Within r2SCAN+rVV10, NiAgCu5 (R3m) (+1% biaxial strain in the (0001) plane) is found to have a computed band-gap energy of 0.00 eV. PtAuO2 (P2/m) was studied in SevenNet-l3i5 (machine-learned potential), where its G_VRH equals 30.33 GPa, its polycrystalline Young's modulus (Hill) equals 83.05 GPa, its Hill-averaged Poisson ratio equals 0.369, its polycrystalline P-wave velocity equals 3.486 km s⁻¹, its transverse wave speed c_T in a polycrystalline solid equals 1.587 km s⁻¹ and its Θ_D (elastic) equals 217.8 K. WZnS₄ (C2/c, #15) was studied in r2SCAN+rVV10, where its formation energy equals -0.53 eV atom⁻¹. Within rev-vdW-DF2, MoTa₂S₄Se₂ (P6̄m2, #187) (-3% biaxial strain parallel to (0001)) is found to have a reflectance at 589 nm of 37.07 %, a refractive index n (λ = 589 nm) of 3.933, a 589 nm extinction coefficient of 0.815, a refractive index n (λ = 193 nm) of 2.008 and a 193 nm extinction coefficient of 2.262. SnPbCu₂La₂ (P6̄m2, #187) (+1.6% biaxial strain parallel to (0001)) was studied in PBEsol, where its density of electronic states g(E) within roughly 0.2 eV on either side of the Fermi level equals 0.316 states/eV per atom, its energy difference ΔE with respect to the unstrained lattice equals 5.364 meV atom⁻¹ and its average in-plane stress (tensile positive) equals 2.117 GPa. Within r2SCAN, NiAl (C2/m, #12) (+3% biaxial strain parallel to (001)) is found to have a unit-cell edge length a of 11.87 Å, a unit-cell parameter b of 4.068 Å, a c-axis length of 6.569 Å, a ρ of 5.410 g cm⁻³, an average nearest-neighbor distance of 2.405 Å and a minimum distance from Ni to its nearest neighbors of 2.378 Å. As measured, unstrained NiAl (B2, Pm-3m) has a density of 5.9 g/cm³ (approximate). Within PBEsol+DMFT, Co₃RhRu₃ (R3m, #160) is found to have a largest persistent d-electron local moment in the paramagnet of 0.659 Bohr magnetons, a maximum instantaneous local moment of a d shell of 1.621 Bohr magnetons and a QP mass enhancement of 1.683. AlInO₃ (R3c, #161) (-0.5% biaxial strain parallel to (0001)) was studied in DD-r2SCANH, where its computed band-gap energy equals 5.44 eV. Co₄Ag (I4/m, #87) (lattice fixed to that of IrCo₄) was studied in PBEsol, where its net magnetic moment μ equals 1.27 μB/atom. Mg8SSe7 (P3m1) was studied in SevenNet-0 (machine-learned potential), where its lowest optical-branch frequency at the BZ center (negative for an imaginary mode) equals 26.16 cm-1. LuSiO (R3̄m, #166) was studied in r2SCAN-L, where its hole effective mass (harmonic mean over directions) equals 0.608 m₀. In₆AgNi₂Pd (Pm, #6) was studied in LDA (remark: doubtful: it includes the strain energy of another functional's geometry), where its formation energy equals -0.16 eV atom⁻¹. Li2LaRh (Cmcm) was studied in PBEsol, where its density of electronic states g(E) within roughly 0.2 eV on either side of the Fermi level equals 0.546 states/eV per atom. Within PBEsol+DMFT, Ag₃CrTe₄ (Ima2, #46) is found to have a largest persistent d-electron local moment in the paramagnet of 3.634 Bohr magnetons and a maximum instantaneous local moment of a d shell of 3.860 Bohr magnetons. C2H4S2 (Pna21) (at 1.5 GPa) was studied in HSE06+D3, where its computed E_g (direct) equals 3.174 eV. PtSeO4 (Cmcm) was studied in r2SCAN (remark: doubtful), where its hole effective mass (harmonic mean over directions) equals 2.477 m₀. Within HSEsol, BiSeCl (bismuth selenochloride) (P2₁/m, #11) is found to have a computed band-gap energy of 1.58 eV. Within r2SCAN, Pt₄Pd₂Ge₃ (Amm2, #38) (+2% [010] uniaxial strain) is found to have a density of electronic states g(E) within roughly 0.2 eV on either side of the Fermi level of 0.220 states/eV per atom, an energy difference ΔE with respect to the unstrained lattice of 2.075 meV atom⁻¹ and a uniaxial stress (tension positive) of 2.107 GPa. Within PBEsol, GdCsTe₂ (P6₃/mmc, #194) is found to have an atomic volume of 38.5 Å3/atom. Sn₂NbTaZrHf (Ama2, #40) was studied in HSE06 (remark: doubtful: it includes the strain energy of another functional's geometry), where its formation energy equals -0.42 eV atom⁻¹. TiHf₄Se₈Te₂ (P3m1, #156) was studied in vdW-DF-cx, where its density of electronic states g(E) within roughly 0.4 eV on either side of the Fermi level equals 0.283 states/eV per atom. CaZnV2O7 (C2) was studied in r2SCAN, where its transverse wave speed c_T in a polycrystalline solid equals 2.708 km s⁻¹ and its Θ_D (elastic) equals 385.1 K. Within HSE06, W2TiSe6 (P-6m2) (on the lattice of W2TiS6) is found to have a density of electronic states g(E) within roughly 0.2 eV on either side of the Fermi level of 0.075 states/eV per atom. AlZn₃Ba₄ (Pmm2, #25) (under +1.5% shear between [100] and [001]) was studied in WC, where its density of electronic states g(E) within roughly 0.2 eV on either side of the Fermi level equals 0.699 states/eV per atom. Within LDA, RuInF6 (R-3m) (remark: not the ground state; doubtful) is found to have a formation energy of -2.04 eV atom⁻¹. Within r2SCAN, Ni₃Pt₄Mo (I4/mmm, #139) (external pressure of 1.5 GPa) is found to have a computed band-gap energy of 0.00 eV. triclinic tetrathiafulvalene (C₆H₄S₄) (external pressure of 1.5 GPa) was studied in r2SCAN+rVV10, where its atomic volume equals 12.8 Å3/atom. In experiments on C6H4S4 (P-1) at ambient pressure, the volume is 14.46 Å³/atom (100 K, diffraction). Pb4Se3Te (Pmmm) was studied in HSE06 (remark: doubtful: it includes the strain energy of another functional's geometry), where its configurational energy (Imm2 ordering taken as zero) equals -1.577 meV atom⁻¹. Ta₂HgO₆ (P4₂/mnm, #136) was studied in r2SCAN, where its second-order elastic constant C33 equals 327.4 GPa, its second-order elastic constant C44 equals 46.76 GPa, its Hill-averaged Poisson ratio equals 0.352, its polycrystalline P-wave velocity equals 5.506 km s⁻¹, its transverse wave speed c_T in a polycrystalline solid equals 2.634 km s⁻¹ and its Θ_D (elastic) equals 376.8 K. PdNiK₄Se₄ (C2/m, #12) was studied in evGW0@PBEsol, where its computed E_g (direct) equals 1.569 eV. AlAgCo (P3m1, #156) was studied in LDA, where its density of electronic states g(E) within roughly 0.2 eV on either side of the Fermi level equals 0.716 states/eV per atom, its spin polarisation of the electronic states near the Fermi level equals -47.31 % and its largest local magnetic moment (spin contribution) equals 1.745 Bohr magnetons. Within r2SCAN, Ni₈Pt₂FeMn₅ (P1̄, #2) (-3% biaxial strain parallel to (001), zero out-of-plane strain) is found to have a net magnetic moment μ of 1.75 μB/atom.